DFT results

## LaCuZnAl₂ [I4̄m2, tetragonal], using the LaAuZnAl₂ cell parameters
PBEsol results
theoretical energy band gap: 0.0 eV

## In6WO12 [R-3], -3.6% uniaxial strain along [0001]
EV93 results
theoretical energy band gap: 2.7 eV

## W₂Rh₂CuAl₃ [P4mm, tetragonal]
HSE12s+SOC results
theoretical energy band gap: 0.0 eV

## HfSeH2 [R-3m], -1% biaxial strain in the (0001) plane
LDA (VWN) results
theoretical energy band gap: 0.3 eV

## Y₂O₃ [C2/m, monoclinic]
HSE06 results
theoretical energy band gap: 5.7 eV
experiment: Y2O3 (Ia-3): band gap 5.6 eV (approximate value)

## MgZn3Te4 [P-43m], +3% biaxial strain in the (110) plane
WC results
theoretical energy band gap: 0.9 eV
experiment: unstrained MgZn3Te4 (alloy, F-43m): band gap 2.4 eV (UV-vis-NIR transmittance)

## LaGaOTe₂ [Pca2₁, orthorhombic]
r²SCAN+D3(BJ)-ATM results
theoretical energy band gap: 0.9 eV

## BaSr₂V₂O₈ [R3m, rhombohedral]
PBEsol results
theoretical energy band gap: 3.7 eV

## KVOBr₃Cl [P1, triclinic]
HSE06 results
theoretical energy band gap: 2.0 eV

## In4N2PAs [Pmm2]
r²SCAN+rVV10 results
theoretical energy band gap: 0.0 eV

## GaS [Pnnm, orthorhombic]
PBEsol results
theoretical energy band gap: 1.9 eV
experiment: GaS (phase not stated): band gap 2.5 eV (indirect, bulk)

## InSbSe3 [Cmc21]
r²SCAN+D4 results
theoretical energy band gap: 0.5 eV
experiment: InSbSe3 (α, orthorhombic): band gap 1.1 eV

## MgZnGeSe₄ [I4̄, tetragonal]
DD-PBE0 results
theoretical energy band gap: 2.5 eV

## LuPt [Cmcm, orthorhombic]
HSE06 results
theoretical energy band gap: 0.0 eV

## KAuF₄ [I4/mcm, tetragonal]
r²SCAN results
theoretical energy band gap: 2.9 eV

## SrInGeH [P3m1, trigonal]
HISS results
theoretical energy band gap: 1.1 eV

## Ta₃In [P4/mmm, tetragonal], +2.4% isotropic strain within the (100) plane
HISS+SOC results
theoretical energy band gap: 0.0 eV

## Al2S2Te [I41md]
TASK results
theoretical energy band gap: 3.8 eV

## Sc2GaAlN4 [C2/m]
AM05 results
theoretical energy band gap: 1.0 eV

## 2H-InAs
GW (G₀W₀@HSE06) results
theoretical energy band gap: 0.5 eV
experiment: InAs (wurtzite, P63mc): band gap 0.44 eV (nanostructure, 300 K, polarized photocurrent spectroscopy)

## InAlP₂ [P3m1, trigonal], uniaxial strain ε = -1.5% along [0001]
GW (G₀W₀@r²SCAN) results
theoretical energy band gap: 2.4 eV
experiment: In0.5Al0.5P (zincblende random alloy, F-43m): smallest direct gap 2.6 eV (film, low-temperature optical absorption)

## MgCuO₂ [Cmme, orthorhombic], uniaxial strain ε = +1.5% along [010]
HSE06 results
theoretical energy band gap: 0.0 eV

## AuPd [I4₁/amd, tetragonal]
r²SCAN results
theoretical energy band gap: 0.0 eV

## In₄Al₂PAs₅ [P3m1, trigonal]
HSE06 results
theoretical energy band gap: 1.1 eV

## In₄Ga₃N₇ [R3m, rhombohedral]
GW (G₀W₀@r²SCAN) results
theoretical energy band gap: 0.7 eV

## BaTa₂O₆ [P3̄1m, trigonal], -3% isotropic strain within the (112̄0) plane
HISS results
theoretical energy band gap: 6.7 eV
experiment: unstrained BaTa2O6 (orthorhombic): band gap 4.1 eV

## SnCd3SSe3 [R3m]
rMGGAC results
remark: doubtful: the gap is so narrow that the bands may be crossed or inverted
theoretical energy band gap: 0.1 eV

## β-SeO₂ [Pmc2₁, orthorhombic], -1.6% isotropic strain within the (001) plane
evGW@r²SCAN results
theoretical energy band gap: 6.4 eV

## HfTiZnGa [I-4m2]
MS-B86bl results
theoretical energy band gap: 0.0 eV

## Mn2P [I4/mcm], +3.6% shear strain between [001] and [110]
HSE06 results
theoretical energy band gap: 0.0 eV
experiment: unstrained Mn2P (P-62m): band gap 0 eV (a metal, no gap)

## ScSbSe [P4/nmm, tetragonal]
HSE06 results
theoretical energy band gap: 0.0 eV

## BeCdGe₂As₄ [I4̄2m, tetragonal], using the BeZnGe₂As₄ cell parameters
HSE06 results
theoretical energy band gap: 0.3 eV